First-principles data

Compound; Symmetry; System; Method; Remark; Result; observed
tantalum niobium carbide Ta2Nb2C3; -; film, in (11-20) orientation,, thickness t ≈ 8 Å (ordered-cell indices), Ti substitution at the outermost Ta sites; DFT-PBEsol; -; near-Fermi-level density of states (DOS, window half-width ≈ 0.2 eV) 0.626 states/eV per atom; -
Cd4HgSeTe4; Cm; -; DFT-r2SCAN; -; E_f -0.52 eV/atom; -
iron niobium oxide FeNb2O6; C2/m; (010) facet, 3.7 Å thin film; DFT-r2SCAN; -; highest spin moment of any atom 3.434 μB; -
In6PSb5; Pmm2; -; MACE-MPA-0+D3(BJ) (machine-learned potential); -; cell volume per atom 33.0 Å^3/atom; -
cadmium mercury zinc sulfide CdHg3Zn2S6; P3m1; Vac_S (q = 0) (site 1 of 6), 36-atom host supercell; DD-PBE0; -; "computed widest DOS gap near the Fermi level E_F 1.421 eV; computed gap between the highest occupied and lowest unoccupied levels 1.421 eV"; -
intermetallic LaZnSn; P6_3/mmc; Hf_La (site 1 of 2), 1/12 substitution; rev-vdW-DF2; -; near-Fermi-level density of states (DOS, window half-width ≈ 0.4 eV) 0.347 states/eV per atom; -
yttrium iridium silicide Y2IrSi2; C2/m; Mn_Ir, 1/6 substitution; DFT-r2SCAN; -; "lattice parameter a 10.60 Å; b lattice parameter 4.202 Å; c-axis lattice parameter 10.04 Å; average of the 4 shortest interatomic distances from the doping site 2.380 Å; change in cell volume per atom -0.328 %"; -
As3GaIn3P; Cm; (010) facet, 4.2 Å thin film; DFT-r2SCAN; -; surface energy γ 0.49 J m⁻²; -
strontium silver copper phosphide Sr2AgCu3P4; P-4m2; Ag_i (q = 0), vs. pure elements, 30 atoms/cell; rev-vdW-DF2; doubtful: it includes the strain energy of another functional's geometry; energy of formation 2.32 eV; -
Ba8Ge3P8Sn; P1; -; DFT-r2SCAN; -; ΔH_mix relative to Ba2GeP2 (P21/c) and Ba2SnP2 (P21/c) 4.397 meV per atom; -
B-O5V2; C2/c; -; N12; -; "computed widest DOS gap near the Fermi level E_F 1.392 eV; computed gap between the highest occupied and lowest unoccupied levels 1.392 eV"; O5V2 (orthorhombic layered (Pmmn)): optical gap 2.38 eV (optical reflectance)
PRbS3; Immm; (110) facet, 5.4 Å thin film; DFT (LDA); -; conduction band minimum below the vacuum level 3.31 eV; -
intermetallic MnFeNi2; P4/mmm; H_i (q = 0), 32-atom host supercell; DFT-PBEsol; -; "near-Fermi-level density of states (DOS, window half-width ≈ 0.4 eV) 0.991 states/eV per atom; total spin magnetic moment of the cell 0.000 μB; highest spin moment of any atom 2.796 μB"; -
SeTe2; -; Se_Te (q = 0) (3-fold site) in a sheet, Se-rich environment, 48 atoms per supercell; DFT-PBEsol; -; energy of formation -0.04 eV; -
thortveitite-type Ge2O7Sc2; C2/m; Y_Sc, 1/6 substitution; MACE-MPA-0 (machine-learned potential); -; substitutional energy -0.50 eV; -
InAl2As3; Cc; (010) surface, 18.5 Å film; HSE03; -; computed lowest direct band-gap energy E_dir 1.946 eV; -
ilmenite-type ZnSnO3; R-3; (10-11) surface, 17.5 Å film; HISS; -; valence band maximum below the vacuum level 8.55 eV; -
intermetallic Sr4Mg3; Cmmm; Cd_Mg, 1/12 substitution; DFT-r2SCAN; -; substitutional energy -0.31 eV; -
rubidium sodium zinc sulfide RbNaZnS2; C2/c; -; DFT (LDA); -; computed electronic band gap 2.02 eV; -
intermetallic Au2GaSn2; Cmc2_1; (010) facet, 19.4 Å thin film; DFT-r2SCAN; -; "mean NN distance 2.687 Å; slab thickness between the outermost nuclei 17.13 Å; minimum distance between any two atoms 2.530 Å"; -
scandium copper silver oxide Sc2CuAgO4; P2/m; -; DFT-PBEsol; -; ΔH_mix relative to ScCuO2 (R-3m) and ScAgO2 (R-3m) 16.05 meV per atom; -
yttrium scandium indium nitride YSc5InN7; R3m; Pb_Sc (site 2 of 5), 1/15 substitution; PET-OMat-S (machine-learned potential); -; substitutional energy 6.73 eV; -
cubic Laves phase Al2La; -; Vac_La (q = 0), 24-atom host supercell; DFT-PBEsol; -; near-Fermi-level density of states (DOS, window half-width ≈ 0.4 eV) 0.566 states/eV per atom; -
δ-Al3Pd2; P-3m1; Co_Pd, 1/18 substitution; r2SCAN+rVV10; doubtful: the average over energy may be far from the value at the Fermi level itself, and can even change the other way; near-Fermi-level density of states (DOS, window half-width ≈ 0.4 eV) 0.230 states/eV per atom; -
ZrTi2TaGe2; P4mm; Mn substituting for Ti, 1 in 8; DFT-PBEsol; -; "near-Fermi-level density of states (DOS, window half-width ≈ 0.4 eV) 0.611 states/eV per atom; spin polarization near the Fermi level -0.04 %; total spin magnetic moment of the cell 0.473 μB; highest spin moment of any atom 0.281 μB"; -
intermetallic Ca3InGa; Cmcm; (001) facet, 10.5 Å thin film; HSEsol; -; computed electronic band gap 0.00 eV; -
orthorhombic SiSe2; Ibam; Sb substituting for Si, 1 in 16; r2SCAN+D4; -; "total spin magnetic moment of the cell 1 μB; highest spin moment of any atom 0.196 μB"; -
niobium nickel silicide NbNiSi2; P4/nmm; -; DFT-r2SCAN; -; "near-Fermi-level density of states (DOS, window half-width ≈ 0.4 eV) 0.434 states/eV per atom; spin polarization near the Fermi level -20.98 %; highest spin moment of any atom 0.434 μB"; -
scandium vanadium oxide Sc2V2O7; C2/m; (010) facet, 13.3 Å thin film; DFT-HSE06; -; "mean NN distance 1.833 Å; slab thickness between the outermost nuclei 12.12 Å; minimum distance between any two atoms 1.733 Å"; -
C2TeY4; P2_1/m; Vac_Y (q = 0) (14-fold site), vs. pure elements, 28 atoms/cell; DFT (LDA); doubtful: it includes the strain energy of another functional's geometry; energy of formation 2.96 eV; -
BeCd3Se3Te; R3m; -; DFT-HSE06; -; E_f -0.69 eV/atom; -
Mn2CoZn; -; (110) film, about 8 Å thick, with Ge for the outermost Zn; HSE12s; -; computed electronic band gap 0.00 eV; -